{"compound": "WMoN2", "space_group": "P63/mmc", "method": "PET-OMat-S (machine-learned potential)", "B_0 [GPa]": 378}
{"compound": "perovskite-type BRh₃Y", "method": "DFT-PBEsol", "cell volume per atom [Å3/atom]": 14.4, "experiment": "volume = 14.44 Å³/atom (diffraction)"}
{"compound": "ScBiFe2O6", "space_group": "C2/m", "method": "DFT-PBEsol", "cell volume per atom [Å3/atom]": 10.4}
{"compound": "orthorhombic ordered Sn₀.₇₅Ge₀.₂₅O₂", "space_group": "Cmmm", "system": "ε = +2% along [010], all other strain components zero", "method": "DFT-PBEsol", "average nearest-neighbour interatomic distance [Å]": 1.981, "shortest bond length from Sn to its first coordination sphere [Å]": 2.036, "maximum distance from Sn to its first-shell neighbors [Å]": 2.120}
{"compound": "monoclinic Na₆O₈PbW", "space_group": "P2", "method": "AM05", "remark": "doubtful", "hole effective mass (harmonic mean over directions) [m₀]": 2.440}
{"compound": "trigonal ordered MoSe₀.₂₅Te₁.₇₅", "space_group": "P3m1", "system": "under uniaxial strain of -1% in the [1-100] direction", "method": "DFT (LDA)", "hole effective mass (harmonic mean over directions) [m₀]": 1.303, "strain energy E_s [meV atom⁻¹]": 1.008, "stress along the uniaxial loading direction (positive for tension) [GPa]": -1.345}
{"compound": "trigonal PtSe₈SnTa₂", "space_group": "P3m1", "method": "DFT (LDA)", "density of states within about 0.4 eV of the Fermi energy [states/eV per atom]": 0.350}
{"compound": "IrCo4Ni2", "space_group": "Cm", "system": "+3.6% shear strain between [100] and [010]", "method": "DFT (LDA)", "density of states within about 0.2 eV of the Fermi energy [states/eV per atom]": 1.372, "spin polarisation of the electronic states near the Fermi level [%]": -26.38, "largest local magnetic moment (spin contribution) [μB]": 1.552, "strain energy E_s [meV atom⁻¹]": 4.540, "shear stress τ [GPa]": 3.784}
{"compound": "monoclinic Ge₅Pb", "space_group": "C2/m", "system": "under uniaxial strain of +3% in the [100] direction", "method": "DFT-PBE", "remark": "doubtful", "strain energy E_s [meV atom⁻¹]": 5.401}
{"compound": "triclinic CuMnO₂", "space_group": "P-1", "system": "at 3 GPa", "method": "CHGNet 0.3.0 (machine-learned potential)", "cell volume per atom [Å3/atom]": 11.7, "experiment": "CuMnO2 (C2/m) at ambient pressure: volume = 11.38 Å³/atom (diffraction)"}
{"compound": "hexagonal ordered W₀.₇₅Mo₀.₂₅Se₂", "space_group": "P-6m2", "method": "rVV10", "average nearest-neighbour interatomic distance [Å]": 2.572, "lattice constant a [Å]": 3.353, "cell parameter along the c axis [Å]": 26.34, "⟨d⟩ from the Se site to its 3 NNs [Å]": 2.572}
{"compound": "Cu2OSe", "space_group": "P-4m2", "system": "+1.6% biaxial strain in the (001) plane", "method": "PBE+D3(BJ)", "density of states within about 0.2 eV of the Fermi energy [states/eV per atom]": 0.445, "mean magnitude of the group velocity on the Fermi surface [10⁵ m/s]": 4.677}
{"compound": "rock-salt lithium chloride", "system": "at 6 GPa", "method": "DFT (LDA)", "average electron effective mass [m₀]": 0.39}
{"compound": "WTe3O12", "space_group": "Pmm2", "method": "rev-vdW-DF2", "cell volume per atom [Å3/atom]": 12.0}
{"compound": "tetragonal AsAuCu₂S₄", "space_group": "P-42m", "method": "PW91", "heat of formation [eV/atom]": -0.10}
{"compound": "2H-Si₀.₅Ge₀.₅", "system": "under uniaxial strain of -3% in the [11-20] direction", "method": "GFN1-xTB (tight binding)", "calculated direct gap E_g,dir [eV]": 1.051}